{"formula": "CdInAlTe4", "sg": "I-4", "xc": "DD-RSH-CAM with spin-orbit coupling", "calculated band gap [eV]": 2.09}
{"formula": "BaNb2Te4", "sg": "Pmm2", "xc": "r²SCAN+rVV10", "calculated band gap [eV]": 0.40}
{"formula": "CdAlBO4", "sg": "I-4", "xc": "HSE06", "calculated band gap [eV]": 4.85}
{"formula": "barium uranate", "sg": "R-3m", "xc": "HSE06", "calculated band gap [eV]": 3.37}
{"formula": "BaAg2Se2", "sg": "Pnma", "xc": "r²SCAN+rVV10", "calculated band gap [eV]": 0.68}
{"formula": "SrPbI4", "sg": "Pmc21", "xc": "HSE06", "calculated band gap [eV]": 2.99}
{"formula": "Cs2KSb", "sg": "F-43m", "xc": "HSE06", "calculated band gap [eV]": 1.58}
{"formula": "wurtzite zinc oxide", "sg": "P63mc", "measured": "band gap = 3.37 eV (300 K)", "xc": "HSE06", "calculated band gap [eV]": 2.56}
{"formula": "K2NiH6", "sg": "Fm-3m", "xc": "r²SCAN+rVV10", "calculated band gap [eV]": 3.68}
{"formula": "cadmium orthogermanate", "sg": "I4/mmm", "measured": "Cd2GeO4 (amorphous): optical gap = 3.4 eV", "xc": "HSE06", "calculated band gap [eV]": 2.38}
{"formula": "NaSn2P2", "sg": "R-3m", "xc": "r2SCAN", "calculated band gap [eV]": 0.00}
{"formula": "Li2MgSiS4", "sg": "I-42m", "xc": "HSE06", "calculated band gap [eV]": 4.31}
{"formula": "SrCaSi", "sg": "P-62m", "xc": "r2SCAN", "calculated band gap [eV]": 0.00}
{"formula": "TlTcO4", "sg": "Pnma", "xc": "HSE06", "calculated band gap [eV]": 3.36}
{"formula": "LiGaPo2", "sg": "I-42d", "xc": "HSE06", "calculated band gap [eV]": 1.40}
{"formula": "RaBaSn2O6", "sg": "P4/mmm", "xc": "DD-r²SCANH with spin-orbit coupling", "calculated band gap [eV]": 3.24}
{"formula": "LuCdIn", "sg": "P-62m", "xc": "r2SCAN", "calculated band gap [eV]": 0.00}
{"formula": "Ba5Au2O8", "sg": "I4/mmm", "xc": "HSE06", "calculated band gap [eV]": 2.85}
{"formula": "ZnB28N28", "sg": "P321", "xc": "r²SCAN+D4", "calculated band gap [eV]": 4.23}
{"formula": "KSiBH6", "sg": "R3m", "xc": "HSE06", "calculated band gap [eV]": 6.13}
{"formula": "Li2Ag5F", "sg": "R-3m", "xc": "r²SCAN+rVV10", "calculated band gap [eV]": 0.00}
{"formula": "strontium nitride chloride", "sg": "R-3m", "xc": "HSE06", "calculated band gap [eV]": 2.92}
{"formula": "Cs2ZrSeCl4", "sg": "P4mm", "xc": "HSE06", "calculated band gap [eV]": 3.09}
{"formula": "LuAlF6", "sg": "Pca21", "xc": "HSE06", "calculated band gap [eV]": 8.70}
{"formula": "SrBi2S4", "sg": "R-3m", "xc": "HSE06", "calculated band gap [eV]": 1.94}
{"formula": "Zn3SbBr3", "sg": "R3m", "xc": "HSE06", "calculated band gap [eV]": 2.07}
{"formula": "RbMgAlF6", "sg": "Imma", "xc": "HSE06", "calculated band gap [eV]": 8.98}
{"formula": "LiMnP", "sg": "P4/nmm", "xc": "r²SCAN+rVV10", "calculated band gap [eV]": 0.63}
{"formula": "CsRb4SbTe", "sg": "P4/mmm", "xc": "r²SCAN+rVV10", "calculated band gap [eV]": 0.86}
{"formula": "α-bismuth telluride", "measured": "band gap = 0.21 eV", "xc": "HSE06", "calculated band gap [eV]": 0.86}
{"formula": "Sr2InI4Br", "sg": "I4/mcm", "xc": "HSE06", "calculated band gap [eV]": 3.62}
{"formula": "KPbCl3", "sg": "R-3", "xc": "HSE06", "calculated band gap [eV]": 4.51}